DFT results

[PET-OMat-S (machine-learned potential)] monoclinic YSc2Al3N6 in Cm, no. 8: bulk modulus B_0 = 167 GPa
[PET-OMat-S (machine-learned potential)] CoPt2Ni9 in P4/mmm: bulk modulus B_0 = 203 GPa
[MACE-MPA-0 (machine-learned potential)] rhombohedral CuZnPb2O6 in R3, no. 146: bulk modulus B_0 = 123 GPa
[PBEsol] tetragonal CuAl3 in P4/mmm, no. 123: bulk modulus B_0 = 99 GPa
[PBEsol] rhombohedral HgCd4S5 in R3m, no. 160: bulk modulus B_0 = 61 GPa
[LAK] inverse perovskite LiSrH3: bulk modulus B_0 = 45 GPa
[PBE] fcc Ir in Fm-3m, no. 225: bulk modulus B_0 = 361 GPa; vs lab value: bulk modulus 339 GPa (fcc, high-pressure powder XRD)
[MACE-MPA-0+D3(BJ) (machine-learned potential)] cubic ZnTeO4 in F-43m, no. 216: bulk modulus B_0 = 53 GPa